DFT results

[DFT-HSE06] LiCo2GaO4 (space group I-42m): net magnetic moment μ = 0.00 μ_B/atom
[DFT-PBEsol] In4GeSb2S (space group I-42m): formation enthalpy = -0.11 eV/atom
[mBJ] Ba3HfSnPbO9 (space group P3m1) (remark: doubtful): harmonic mean of the directional hole effective masses = 1.441 m₀
[DFT-HSE06] CsCaScF6 (space group P-6): bulk modulus K = 71 GPa
[DFT-PBEsol] CaCu4Sb2 (space group R-3m): calculated band-gap energy = 0.00 eV
[TM] SiSn (space group P-6m2), -2% biaxial strain in the (0001) plane: total energy per atom referenced to zero strain = 11.77 meV atom⁻¹, direction-averaged in-plane stress σip (positive for tension) = -3.318 GPa
[DFT-PBEsol] Ba2IrNiO6 (space group Fm-3m): bulk modulus K = 150 GPa
[vdW-DF3-opt2] Pb3Si5 (space group I-42m): atomic volume = 27.4 Å³ per atom
[r2SCANh] GaAl4AsSb4 (space group R3m): calculated min. direct gap = 0.526 eV
[DFT-PBEsol] Cu2ZnSnS4 (space group I-4), (001)-plane biaxial strain: -2.4%: atomic volume = 19.1 Å³ per atom; vs measured: unstrained Cu2ZnSnS4 (I-4): volume 20.02 Å³/atom (293 K, diffraction)
[PET-OMAD-S+D3(BJ) (machine-learned potential)] Cs2TiI2Br4 (space group I4/mmm): bulk modulus K = 17 GPa
[HISS] ordered In0.4Al0.6N (space group R-3m): calculated min. direct gap = 4.515 eV
[PET-OMat-S (machine-learned potential)] ordered GaAs0.5Sb0.5 (space group P4/nmm): atomic volume = 22.5 Å³ per atom
[DFT-PBEsol] Cs3RbN6I2 (space group P4): shear sound speed (polycrystalline) = 1.452 km/s, Debye temperature (elastic) = 157.7 K
[SevenNet-0 (machine-learned potential)] YNi4In (space group F-43m): lowest zone-centre optic mode frequency (negative when imaginary) = 101.0 cm-1
[DFT-PBEsol] Fr2NbSeI4Cl (space group I4mm): atomic volume = 39.2 Å³ per atom
[DFT-r2SCAN] CsRb2NbSe3Te (space group Cm), +3% uniaxial strain along [010], other dimensions held: lowest zone-centre optic mode frequency (negative when imaginary) = 25.29 cm-1
[DFT-r2SCAN] Nb4Cr (space group I4/m): atomic volume = 16.7 Å³ per atom
[EAM (force field)] L12 TiPt3, -2% strain applied along the [111] axis (remark: without LO-TO splitting): highest optical phonon frequency at Γ = 256 cm-1
[PET-OMat-S (machine-learned potential)] MoV2TaC4 (space group R3m): lowest zone-centre optic mode frequency (negative when imaginary) = 75.75 cm-1
[PBEsol+D3] Mg2CuGaSe4 (space group I-42m) (remark: doubtful: it includes the strain energy of another functional's geometry): formation enthalpy = -0.81 eV/atom
[DFT (LDA)] MgAuAl (space group Cmcm): density of electronic states g(E) within roughly 0.2 eV on either side of the Fermi level = 0.291 states/eV per atom
[DFT-PBEsol] fergusonite LuTaO4 (space group C2/c), -1% strain applied along the [001] axis (remark: without LO-TO splitting): highest optical phonon frequency at Γ = 813 cm-1
[mTASK] YNbO4 (space group P2/c): harmonic mean of the directional hole effective masses = 1.825 m₀